When Hg₃ZnTe₄ (Pc) is calculated with DFT-PBEsol, the V/N is 33 Å^3/atom. We ran EAM (force field) on Ni6Co2Cu3Al (Immm) and found that its V/N is 12 Å^3/atom. We ran DFT-PBEsol on Sc₄SbTe₃ (I4/mmm) and found that its V/N is 24 Å^3/atom. We ran PET-OMat-S (machine-learned potential) on VMo₃B₄ (Pm) and found that its V/N is 10 Å^3/atom. When Cs2TaBr3ClI2 (Fmm2) is calculated with HSE12s, the V/N is 39 Å^3/atom. When Pt₃Ni₂Al₃ (P4mm) is calculated with DFT-r2SCAN, the V/N is 14 Å^3/atom. We ran DFT-PBEsol on ScInGaCrO₆ (R3) and found that its V/N is 11 Å^3/atom. We ran DFT-r2SCAN on Sr₂Ti₂As₂OF₂ (I4/mmm) and found that its V/N is 18 Å^3/atom. We ran DFT-r2SCAN on ZrTa₂N (P4/nmm) and found that its V/N is 15 Å^3/atom. When Ca₃MgIn (Cmcm) is calculated with DFT-r2SCAN, the V/N is 32 Å^3/atom. When NbMoAs₄ (P2/m) is calculated with PET-OMat-S (machine-learned potential), the V/N is 18 Å^3/atom. We ran EAM (force field) on FePd₂Pt₂ (Cm) and found that its V/N is 14 Å^3/atom. When SrZn₂Ge₂ (P4/nmm) is calculated with PET-OMat-S (machine-learned potential), the V/N is 21 Å^3/atom. When TaTiCo₄Al₁₀ (C2/m) is calculated with HISS, the V/N is 14 Å^3/atom. We ran DFT-PBEsol on BeHg₃Te₃S (R3m) and found that its V/N is 29 Å^3/atom. We ran DFT-r2SCAN on KLaSn₂O₆ (P4/mmm) and found that its V/N is 13 Å^3/atom. We ran rigid-ion Morse (force field) on Ca2SiGeO6 (Fm-3m) and found that its V/N is 10 Å^3/atom. We ran SevenNet-l3i5 (machine-learned potential) on barium monosulfide (P6₃/mmc) and found that its V/N is 33 Å^3/atom. Experiment gives BaS (Fm-3m) a volume of 32.58 Å³/atom (diffraction). We ran DFT-r2SCAN on NiPd₃Au₂Zn₂ (Fmmm) and found that its V/N is 15 Å^3/atom. When CdSnPAs (I2₁2₁2₁) is calculated with DFT-r2SCAN, the V/N is 27 Å^3/atom. We ran PET-OMAD-S (machine-learned potential) on In₅AlAs₂P₄ (P1) and found that its V/N is 25 Å^3/atom. When W₂C₃ (Imm2) is calculated with DFT-PBEsol, the V/N is 11 Å^3/atom. When Rh₃Ru₅ (P2/m) is calculated with DFT-PBEsol, the V/N is 13 Å^3/atom. We ran EAM (force field) on Ti4Cu5Ag (Cmmm) (remark: doubtful: it relaxed to a cell whose proportions differ from the given one's by over 8%) and found that its V/N is 15 Å^3/atom.